{"formula": "fluorite-type PtSn2", "sg": "Fm-3m", "case": "+1.2% biaxial strain in the (110) plane", "measured": "unstrained PtSn2 (Fm-3m): volume = 22.19 Å³/atom (diffraction)", "xc": "PBEsol", "V/N [Å3/atom]": 22.7}
{"formula": "ZrPdSi", "sg": "P-6m2", "xc": "PET-OMAD-S (machine-learned potential)", "V/N [Å3/atom]": 16.4}
{"formula": "CdCu2SiSe2Te2", "sg": "C2, monoclinic", "xc": "LDA", "V/N [Å3/atom]": 24.2}
{"formula": "GdOF", "sg": "P4/nmm", "xc": "r2SCAN", "V/N [Å3/atom]": 12.2}
{"formula": "Ga2V2Y", "sg": "I4/mmm, tetragonal", "case": "P = 5 GPa", "xc": "PET-OMat-S (machine-learned potential)", "V/N [Å3/atom]": 17.0}
{"formula": "In3Ga3As2Sb4", "sg": "Pmm2", "xc": "r2SCAN", "V/N [Å3/atom]": 29.8}
{"formula": "Ga2Ag2S3Te", "sg": "C2, monoclinic", "case": "-0.75% equibiaxial strain in (010)", "xc": "r2SCAN", "V/N [Å3/atom]": 23.4}
{"formula": "Sn5S4Te", "sg": "R-3m", "xc": "HSE06", "V/N [Å3/atom]": 25.8}
{"formula": "NiRhWV", "sg": "Pmmm, orthorhombic", "xc": "HSE06", "V/N [Å3/atom]": 13.0}
{"formula": "ZrHf3O8", "sg": "P-4m2, tetragonal", "case": "-0.75% equibiaxial strain in (100)", "xc": "PET-MAD-S 1.6+D3(BJ) (machine-learned potential)", "V/N [Å3/atom]": 11.0}
{"formula": "Al5P4As", "sg": "I-4m2, tetragonal", "xc": "MS-B86bl", "V/N [Å3/atom]": 21.3}
{"formula": "CrB-type tantalum monoboride", "measured": "volume = 11.21 Å³/atom (diffraction)", "xc": "PET-MAD-S 1.6 (machine-learned potential)", "V/N [Å3/atom]": 11.2}